compound, symmetry, system, theory, result, expt.
cubic spinel GeO4Zn2, -, -, r2SCAN, volume 10.3 Å³ per atom, GeO4Zn2 (R-3): volume 13.41 Å³/atom (diffraction)
"polar o-phase HfO2 with 1 extra Al, 1 extra La, 1 extra O, 2 missing Hf and a net charge of −2 (model 627913)", -, -, r2SCAN, energy from the start -0.56 eV, -
"F/Si3/CH3 stack (+1.5% strain, 1.7E13 holes/cm²)", -, -, "VASP (PBE, rigid bands)", Stark shift of the gap 16 meV, -
Mg2Zn4Zr3, I4/mmm, -, PBE, volume 18.8 Å³ per atom, -
threefold-coordinated F in 4.6 nm HfO2 on 1.6 nm SiO2 with a +0.2 V dipole, -, -, HSE06 trap levels in a multiphonon trap-assisted tunnelling and Tsu-Esaki device model, log10 of the gate leakage in A/cm² -6.03, -
elpasolite Cl6Cs2LiLu, -, -, r2SCAN+rVV10, volume 27.4 Å³ per atom, -
B6Hf2Mo, P6/mmm, -, PBEsol, energy of formation -0.82 eV per atom, -
BNi2, I4/mcm, "(101) facet, no spin", PBE, surface energy 2.25 J/m², -
F6Hg2Sr, P-3m1, "element: F, temperature: 800, vacancies: 0", "PET-MAD, by classical dynamics", "log10 of F's tracer diffusion coefficient (or its upper limit) at 800 K in the perfect crystal, in dynamics under a universal potential -5.11 cm²/s; log10 of F's ionic conductivity (or its upper limit) at 800 K in the perfect crystal, in dynamics under a universal potential 0.19 S/cm; activation energy of F's diffusion in the perfect crystal, in dynamics under a universal potential 0.38 eV", -
CoGe2SiTh, I4mm, -, r2SCAN, volume 17.5 Å³ per atom, -
Be2MgMoO6, R-3, (01-12) facet, band alignment in G0W0 (on r2SCAN's bands), ionisation energy by G0W0 9.00 eV; electron affinity by G0W0 at the most stable face 4.99 eV, -
PtV5, P-3m1, (0001) facet, PBE, surface energy 2.64 J/m², -